crystal; symmetry; system; functional; remark; result; lab value
Pt-Bi compound Pt8Bi; C2/m, monoclinic; -; WC; -; density of states within about 0.4 eV of the Fermi energy 1.061 states/eV per atom; -
SnPt7Al4; Cm; far pair; HISS; -; density of states within about 0.4 eV of the Fermi energy 0.262 states/eV per atom; -
La-Au compound LaAu5; P6/mmm, hexagonal; substitutional Ba on the La site, 1/6 substitution; MACE-MPA-0 (machine-learned potential); -; substitution energy 0.20 eV; -
Hf3Pt2NiAl3; P-62m; -; r²SCAN; -; "density of states within about 0.4 eV of the Fermi energy 0.323 states/eV per atom; G_VRH 85.74 GPa; E_VRH 220.2 GPa; C11 278.7 GPa; C12 101.9 GPa; C13 135.5 GPa"; -
TaAgS2 (tantalum silver sulfide); P63/mmc, hexagonal; (10-10) surface, 11.4 Å thin film; SevenNet-l3i5 (machine-learned potential); -; surface formation energy 0.87 J m-2; -
La2AuGe (lanthanum gold germanide); Fm-3m, cubic; -; HSE; -; "density of states within about 0.2 eV of the Fermi energy 0.996 states/eV per atom; mean magnitude of the group velocity on the Fermi surface 2.688 10⁵ m/s"; -
Sr-Pd compound Sr2Pd; I4/mcm, tetragonal; (100) surface, 11.1 Å thin film; HSE; -; WF 2.36 eV; -
CdTaNbO6; Cm; -; HSE06+BSE; -; "ground-state direct-exciton binding energy 0.640 eV; photon energy of the first optically allowed exciton resonance 4.578 eV; n_BSE(589 nm) 2.202"; -
zinc orthosilicate; I-42m, tetragonal; -; BEEF-vdW; -; mean atomic volume 13.0 Å^3/atom; Zn2SiO4 (R-3): volume = 12.52 Å³/atom (diffraction)
tetragonal Pt3Al; P4/mbm, tetragonal; -; TM; -; ΔEf -0.68 eV atom⁻¹; formation enthalpy = -280 kJ/mol (quoted from the de Boer 1988 and Pretorius 1991 compilations)
Cu2SnSiF12; P-1, triclinic; -; SevenNet-l3i5 (machine-learned potential); -; "G_VRH 15.48 GPa; E_VRH 39.23 GPa; maximum zone-centre phonon frequency ω_max of the modelled cell 716.9 cm-1; mixing energy relative to CuSiF6 and CuSnF6 in the P-1 structure 10.06 meV per atom; Poisson's ratio (Voigt–Reuss–Hill average) 0.267; polycrystalline longitudinal elastic wave velocity vl 3.463 km s⁻¹"; -
TaNbSnO6 (tantalum niobium tin oxide); Cm, monoclinic; -; M11; -; calculated band gap Eg 8.60 eV; -
TlCoB2O6; R-3, rhombohedral; substitutional Mn on the Co site, 1/4 substitution; r²SCAN; doubtful: the cells may be in different spin or electronic states, so their differences needn't come from the stated change; "lattice constant a 4.772 Å; cell parameter along the c axis 15.27 Å; change in average atomic volume 5.126 %"; -
rhombohedral barium bismuth oxide; -; substitutional Au on the Bi site (site 2 of 2), 1/6 substitution; r²SCAN; -; "calculated maximum bandgap in the neighbourhood of the Fermi energy 0.593 eV; calculated gap between the highest occupied and lowest unoccupied levels 0.471 eV"; -
MgB2S4 (101); I4/m, tetragonal; 12.3 Å thin film; r²SCAN; -; surface formation energy 0.29 J m-2; -
Mo-Ir compound MoIr5; C2/m, monoclinic; (110) surface, 10.4 Å thin film; HSE; doubtful: it includes the strain energy of another functional's geometry; surface formation energy 3.55 J m-2; -
Ba-Pt-Zn compound BaPtZn; P-6m2, hexagonal; (11-20) surface, 8.8 Å thin film; GGA-PBEsol; -; surface formation energy 0.78 J m-2; -
Mg6SnO8 (magnesium tin oxide); Fm-3m, cubic; substitutional Ag on the Mg site, 1/24 substitution; DD-RSH-CAM; doubtful; calculated maximum bandgap in the neighbourhood of the Fermi energy 4.441 eV; -
Cs2NaTiCl6; Fm-3m; (110) surface, 10.9 Å film; DFT-LDA; -; magnetization M 0.10 Bohr magnetons per atom; -
VTlF2 (vanadium thallium fluoride); R-3m, rhombohedral; (11-20) surface, 4.9 Å thin film; CHGNet 0.3.0 (machine-learned potential); -; surface formation energy 0.48 J m-2; -
LaPt6Sb (lanthanum platinum antimonide); P4/mmm, tetragonal; -; GGA-PBEsol; -; density of states within about 0.4 eV of the Fermi energy 0.440 states/eV per atom; -
LaFeIrSi2 (lanthanum iron iridium silicide); I-4m2, tetragonal; (100) surface, 12.2 Å thin film; r2SCAN+rVV10; doubtful; magnetization M 0.22 Bohr magnetons per atom; -
sodium manganese trichloride (10-11); R-3, rhombohedral; 21.6 Å thin film; HSE; -; magnetization M 1.00 Bohr magnetons per atom; -
CsPdO6I; P312; (11-20) surface, 10.3 Å film; r²SCAN; -; IP 6.18 eV; -
CdZn2Se3 (cadmium zinc selenide); P3m1, trigonal; (11-20) surface, 6.1 Å thin film; r²SCAN; -; "average nearest-neighbor distance 2.440 Å; separation of the film's two opposite outermost atomic planes 4.720 Å; shortest interatomic contact 2.381 Å"; -
WAlO4 (tungsten aluminum oxide); C2/m, monoclinic; substitutional Sc on the W site, 1/6 substitution; BEEF-vdW; -; "cell spin magnetic moment 1 μB; maximum spin magnetic moment on a single atom 0.406 μB"; -
niobium(II) sulfide; P-3m1, trigonal; substitutional O on the S site, 1/18 substitution; GGA-PBEsol; -; density of states within about 0.4 eV of the Fermi energy 0.604 states/eV per atom; -
Na2YTlBr6 (sodium yttrium thallium bromide); R3, rhombohedral; neutral Y monovacancy, 40-atom supercell; LAK; -; "calculated maximum bandgap in the neighbourhood of the Fermi energy 3.304 eV; calculated gap between the highest occupied and lowest unoccupied levels 0.000 eV"; -
Ca2Ir3NiGe4; C222; In substituting for Ge (site 1 of 3), 1 in 12; HSE; -; density of states within about 0.4 eV of the Fermi energy 0.430 states/eV per atom; -
Zr-Au-Ag compound Zr2AuAg; P4/mmm, tetragonal; (110) surface, 8.6 Å thin film; HSE; -; calculated band gap Eg 0.00 eV; -
Ti2MoAlC2 (titanium molybdenum aluminum carbide); P63mc, hexagonal; substitutional In on the Al site, 1/8 substitution; HSE12; -; density of states within about 0.4 eV of the Fermi energy 0.233 states/eV per atom; -
BaMg2LaCo; P4/mmm; neutral La vacancy, 30-atom cell; OFR2; -; density of states within about 0.4 eV of the Fermi energy 0.810 states/eV per atom; -